First-principles data

At the MACE-MPA-0 (machine-learned potential) level, Sc2GeTe (P63/mmc) (+3.6% uniaxial strain along [11-20], other dimensions held) (remark: without LO-TO splitting) shows a top optical phonon of 239 cm⁻¹.
At the DFT (LDA) level, BaO2 (I41/amd) shows a volume of 22.7 Å³ per atom. Measurements on BaO2 (I4/mmm) find a volume of 16.52 Å³/atom (diffraction).
According to DFT-PBEsol, YVO4 (Cmcm, No. 63) has an energy of formation of -3.00 eV per atom.
At the HSE06+D3(BJ) level, ZrPt2S5Se (P3m1, No. 156) shows a volume of 18.9 Å³ per atom.
At the DFT-PBEsol level, Ta2NbCN2 (Imm2, No. 44) shows a lowest optical phonon at the zone centre (negative if imaginary) of 133.2 cm⁻¹, an electron-phonon coupling constant λ of 0.320 and an electrons' mean free path at 300 K of 8.988 nm.
According to optB88-vdW, NaCu2 (Fd-3m, No. 227) has an energy of formation of 0.05 eV per atom.
At the PET-MAD-S 1.6 (machine-learned potential) level, In5GaAs3PSb2 (P1, No. 1) (-1.2% biaxial strain in the (010) plane) shows a lowest optical phonon at the zone centre (negative if imaginary) of 44.85 cm⁻¹.
According to DFT-r2SCAN, B2AsP (Cm, No. 8) has a highest zone-centre vibration of the computed cell of 772.6 cm⁻¹ and an energy of mixing from BAs and BP in the P63mc structure of 15.34 meV/atom.
At the PET-OMat-S (machine-learned potential) level, YMn2Sn2 (I4/mmm, No. 139) (on the lattice of YMn2Ge2) shows a lowest optical phonon at the zone centre (negative if imaginary) of 66.51 cm⁻¹.
At the DFT-PBEsol level, In3Ga2As4Sb (R3m, No. 160) (-1% biaxial strain in the (0001) plane) (remark: without LO-TO splitting) shows a top optical phonon of 253 cm⁻¹.
At the DFT-r2SCAN level, CsBeAs (P-6m2, No. 187) (remark: doubtful) shows a hole mass (harmonic mean over directions) of 0.376 m_e.
According to LAK, ZrAuZn2 (P4/mmm, No. 123) has an energy of formation of -0.27 eV per atom.